Simulation summary

formula; space group; functional; remark; volume [Å³/atom]; expt.
YAl3N4; I4/mmm; LDA; -; 10.0; -
AlB2-type B2Cr; -; CHGNet 0.3.0 (machine-learned potential); -; 7.5; volume = 7.82 Å³/atom (diffraction)
AsNi2PS2; P2_1, No. 4; PET-OMat-S (machine-learned potential); -; 14.8; -
ordered NiSn0.25Si0.75; Pmm2, No. 25; MACE-MPA-0 (machine-learned potential); doubtful: it relaxed to a cell whose proportions differ from the given one's by over 8%; 12.8; -
InLaPt; P-62m, No. 189; r²SCAN; -; 24.0; -
CsO4Te; I4_1/amd, No. 141; PBEsol; -; 21.7; -
BiNaO2; P2_1/m, No. 11; r²SCAN; -; 18.1; BiNaO2 (C2/c): volume = 15.60 Å³/atom (diffraction)
Ti; P6/mmm; PBEsol; -; 16.5; Ti (P63/mmc): volume = 17.64 Å³/atom (diffraction)
AlAs3GaIn4P3; Cm, No. 8; PBE; -; 26.0; -
Ba2O9Sn3Sr; P-3m1, No. 164; rigid-ion Morse (force field); -; 13.9; -
Ga3AlP3As; Cm; PET-OMAD-S (machine-learned potential); -; 20.8; -
Cs2PbSnBr6; P4/mmm; SevenNet-l3i5 (machine-learned potential); -; 42.2; -
antifluorite Li2S; -; PBE; -; 15.6; volume = 15.62 Å³/atom (diffraction)
Pt2Si; P-62m, No. 189; PBEsol; -; 14.4; Pt2Si (I4/mmm): volume = 15.49 Å³/atom (diffraction)
ordered CdS0.5Se0.5; P4/mmm, No. 123; r²SCAN; -; 21.7; -
GaAl4As5; Imm2; PBE+D3; -; 23.3; -